DFT results

- As2Ni4Yb(001) slab (P4_2/mnm, tetragonal), 7.4-Å-thick slab: r2SCAN mean nearest-neighbour (NN) spacing 2.390 Å, film thickness (nucleus to nucleus) 5.837 Å, minimum atomic pair distance r_min 2.275 Å
- Si7C5Ge2 (Imm2), neutral Si vacancy (site 3 of 4), 28-atom cell, from the pure elements: r2SCAN-L (remark: doubtful: it includes the strain energy of another functional's geometry) formation energy 0.55 eV
- BiMg2N (R-3m, rhombohedral): r2SCAN+D4 electronic DOS in a window of about ±0.2 eV centered on the Fermi energy 0.104 states/eV per atom
- ruthenia (RuO2) (C2/m, monoclinic), substitutional nitrogen impurity at the oxygen site (N_O) (site 1 of 3), 1 out of 24: r2SCAN+rVV10 (remark: doubtful: it includes the strain energy of another functional's geometry) substitution energy E_sub 2.27 eV
- EuGeLi2S4 (I-42m, tetragonal), substitutional cadmium impurity at the lithium site (Cd_Li), 1 out of 8: HSE06 calculated largest Eg near the Fermi energy 1.386 eV, calculated E_gap (HOMO-LUMO) 0.000 eV; vs experiment: undoped EuGeLi2S4 (I-42m): band gap = 2.54 eV
- BrPoRh, neutral rhodium-site vacancy (V_Rh) in a sheet, 36-atom supercell, referenced to the pure elements: PBEsol formation energy 1.30 eV
- CrFe4Ir (F-43m, cubic): PBEsol+DMFT maximum PM-phase persistent d-shell moment 3.554 μ_B, maximum equal-time d-shell moment 3.819 μ_B
- AlMo8NiW2 (P-1, triclinic): r2SCAN density ρ 11.08 g/cm³, mean nearest-neighbour (NN) spacing 2.670 Å, cell length a 5.130 Å, b-axis lattice constant 6.310 Å, c lattice constant 6.803 Å, average distance between Al and its 14 nearest neighbours 2.887 Å